3C-silicon carbide / r2SCAN / shear modulus 203 GPa / Young's modulus 470 GPa; vs experimental value: shear modulus = 168 GPa (β, single crystal, unrelaxed, resolved on {111}<110> slip system, from measured elastic constants), Young's modulus = 450 GPa (polycrystal, CVD, average of commercial grades)
potassium thallium sulfide (KTlS) [Pnma, #62] / PBEsol / shear modulus 9 GPa / Young's modulus 23 GPa
rubidium manganese oxide (RbMn4O8) [P2_1/m, #11] / r2SCAN / shear modulus 58 GPa / Young's modulus 151 GPa
lithium copper fluoride (LiCuF4) [P2_1/c, #14] / r2SCAN / shear modulus 41 GPa / Young's modulus 102 GPa
MnIr3Al2 intermetallic [P-3m1, #164] / r2SCAN / shear modulus 130 GPa / Young's modulus 330 GPa
titanium molybdenum carbide (Ti3Mo4C7) [R-3m, #166] / r2SCAN / shear modulus 210 GPa / Young's modulus 517 GPa
BSeCl [P63mc] / r2SCAN+rVV10 / shear modulus 24 GPa / Young's modulus 59 GPa
alpha-lithium aluminum oxide [R-3m, #166] / r2SCAN+rVV10 / shear modulus 119 GPa / Young's modulus 286 GPa
zirconium sulfide (Zr2S3) [R-3m, #166] / r2SCAN+rVV10 / shear modulus 28 GPa / Young's modulus 71 GPa
uranium diboride [P6/mmm, #191] / r2SCAN / shear modulus 213.7 GPa / Young's modulus 476 GPa; vs experimental value: shear modulus = 145.5 GPa (polycrystal, resonant ultrasound), Young's modulus = 316.3 GPa (polycrystal, resonant ultrasound)
magnesium platinum oxide (Mg2Pt3O8) [R3m, #160] / r2SCAN / shear modulus 51 GPa / Young's modulus 134 GPa
barium lanthanum bismuth telluride (BaLaBiTe) [P4/mmm, #123] / r2SCAN / shear modulus 24 GPa / Young's modulus 60 GPa
B2CZr2 [R-3m, #166] / r2SCAN / shear modulus 204 GPa / Young's modulus 474 GPa
Mn3Ge [Cmcm] / r2SCAN / shear modulus 48 GPa / Young's modulus 119 GPa
Sr2C12HF [P-6m2, #187] / r2SCAN / shear modulus 89 GPa / Young's modulus 221 GPa
copper antimony ditelluride [Pnma, #62] / r2SCAN+rVV10 / shear modulus 22 GPa / Young's modulus 56 GPa
nickel platinum aluminum silicide (NiPtAl2Si2) [P-4m2, #115] / r2SCAN / shear modulus 68 GPa / Young's modulus 179 GPa
tantalum vanadium oxide (TaVO4) [I4_1md, #109] / r2SCAN+U / shear modulus 105 GPa / Young's modulus 274 GPa
Li2La2Pr4Ga intermetallic [I4/mmm, #139] / r2SCAN / shear modulus 18 GPa / Young's modulus 44 GPa
calcium yttrium copper silicide (Ca3YCuSi7) [P-6m2, #187] / r2SCAN / shear modulus 42 GPa / Young's modulus 106 GPa
Al2O6Te [P4_2/mnm, #136] / r2SCAN / shear modulus 147 GPa / Young's modulus 362 GPa
Fr2Rb2Se [R-3m] / PBEsol / shear modulus 2 GPa / Young's modulus 5 GPa
spinel MgS4Zr2 / r2SCAN / shear modulus 22 GPa / Young's modulus 60 GPa
Cu3GaI2Te2 [P-4m2, #115] / r2SCAN / shear modulus 21 GPa / Young's modulus 55 GPa
Heusler MgNi2Sb / r2SCAN / shear modulus 46 GPa / Young's modulus 123 GPa
BaW6O12 [R-3] / r2SCAN / shear modulus 79 GPa / Young's modulus 195 GPa
AlRhSe3 [R3m] / r2SCAN+rVV10 / shear modulus 26 GPa / Young's modulus 67 GPa
Ru2VIn [Fm-3m] / r2SCAN+rVV10 / shear modulus 105 GPa / Young's modulus 275 GPa
Hf5ZrN4 [C2/m] / r2SCAN / shear modulus 109 GPa / Young's modulus 279 GPa
As2Ga3LiSe2 [P-4m2, #115] / r2SCAN+rVV10 / shear modulus 29 GPa / Young's modulus 74 GPa
Be24Mg6S5Se25 [Pm, #6] / r2SCAN+rVV10 / shear modulus 56 GPa
ThIrPd2 [P4/mmm] / PBEsol / shear modulus 73 GPa / Young's modulus 193 GPa